First-principles data

LAK gives In2AlP3(0 1 0) surface in Imm2, No. 44 (18.2 Å thick film) (remark: doubtful: it includes the strain energy of another functional's geometry) a surface energy of 0.79 J/m2.
PBE+D3(BJ) predicts that a 2D sheet of ordered AsSbSe1.5Te1.5 in Cm, No. 8 (2 monolayers) (remark: doubtful) has an ionization energy of 4.45 eV.
r2SCAN predicts that MoO3 in P6/mmm, No. 191 has a volume of 14.9 Å³/atom. Measurements on MoO3 (Pnma) find a volume of 12.68 Å³/atom (293 K, diffraction).
LDA gives ordered Hf0.75Ti0.25S2 in P2/m, No. 10 (remark: doubtful: it includes the strain energy of another functional's geometry) an energy of formation of -1.74 eV/atom.